DFT results

CuGa2SbS2 (space group I-4m2, tetragonal), on the lattice of CuGa2AsS2 by r2SCANh => calculated energy gap 0.48 eV
Fe2ClI5 (space group Amm2) by optPBE-vdW => calculated energy gap 0.00 eV
CaBPO5 (space group P3121) by LAK => calculated energy gap 6.19 eV
MgCu2TiO4 (space group I-4, tetragonal) by HSE06 hybrid DFT => calculated energy gap 1.96 eV
Pb4H6Cl10Si4 (space group P-1, triclinic), -2.4% uniaxial strain along [100] by HSE06+D3(BJ) => calculated energy gap 3.00 eV
Ca2CPNIBr (space group Pm, monoclinic) by HSE06 hybrid DFT => calculated energy gap 3.61 eV
Sn3Zn2CdSe3Te3 (space group P31m, trigonal) by DFT (PBEsol) => calculated energy gap 0.83 eV
Zr2W2N3 (space group C2/m, monoclinic), +1.6% uniaxial strain along [100], other dimensions held by HSE06 hybrid DFT => calculated energy gap 0.00 eV
NaNbI5Cl (space group P1, triclinic) by HSE06 hybrid DFT => calculated energy gap 1.22 eV
TiS3 (space group P21/m, monoclinic), +1.5% shear strain between [010] and [001] by r2SCAN50 => calculated energy gap 3.52 eV [experiment: TiS3 (P21/m): optical gap = 1.07 eV (at an unstated temperature, from the photocurrent's spectrum, on interconnected ribbons)]
NaC9H7O7 (space group P-1), -1.5% uniaxial strain along [001] by DD-r2SCANH => calculated energy gap 6.19 eV
La6SbBi5 (space group C2/m, monoclinic), +1.5% uniaxial strain along [100] by SCAN => calculated energy gap 0.00 eV